Simulation summary

PdSeICl [P-1] by rev-vdW-DF2 => hole mass (harmonic mean over directions) 0.718 m_e
Sr5Ga2Sb [Fmmm], neutral Sr vacancy (14-fold site), 32-atom cell, from the pure elements by MACE-MPA-0 (machine-learned potential) => defect formation energy 0.8 eV
WMoSe4 [R3m], neutral Mo-on-Se antisite (site 4 of 4), 24-atom cell by r2SCAN+rVV10 => mean outward shift of the defect site's first shell of neighbours -0.055 Å, largest shift of a host atom 0.067 Å
Ca4Au3Sb [I4/mmm], neutral Ca vacancy, 32-atom cell, from the pure elements by PET-OMAD-S (machine-learned potential) => defect formation energy 2.2 eV
scandium niobate (ScNbO4) [I4_1/a] by GW (G₀W₀@r2SCAN) => theoretical band gap 5.0 eV; vs measured: ScNbO4 (P2/c): optical gap = 4.8 eV (from a fit with excitons, not a Tauc plot, at room temperature, by diffuse reflectance, on a powder)
tetragonal yttrium oxychloride(1 0 0), 3.9 Å film by HSE06@PBE => theoretical smallest direct gap 6.698 eV
ScNi2Si [P63/mmc], neutral Sc vacancy, 32-atom cell, from the pure elements by BEEF-vdW (remark: doubtful: it includes the strain energy of another functional's geometry) => defect formation energy 3.9 eV
YCuAl2 [C2/m], neutral Cu vacancy (site 2 of 2), 36-atom cell, from the pure elements by MACE-MPA-0 (machine-learned potential) => defect formation energy 0.9 eV